Calculated properties

With PBEsol, we obtain for cubic Co2O4Si [Fd-3m, #227] a total magnetic moment per atom of 0.9 Bohr magnetons per atom. With PBEsol, we obtain for rhombohedral Fe2O3 [R-3c, #167] (+1.6% isotropic strain within the (0001) plane) (remark: doubtful: the run may have ended in a false, metastable or unconverged electronic or spin state) a lattice strain perpendicular to the (0001) planes of -1.907 %. With PBE, we obtain for wurtzite AlSb a volume of 31 Å³/atom. Experiment gives AlSb (F-43m) a volume of 28.86 Å³/atom (diffraction). Calculations on tetragonal Fe3Pd4Pt [P4/mmm, #123] (using the Fe3PtNi4 cell parameters) with PBEsol yield a mean nearest-neighbour (NN) spacing of 2.504 Å and a Pd-site bond length averaged over the 12 nearest neighbours of 2.527 Å.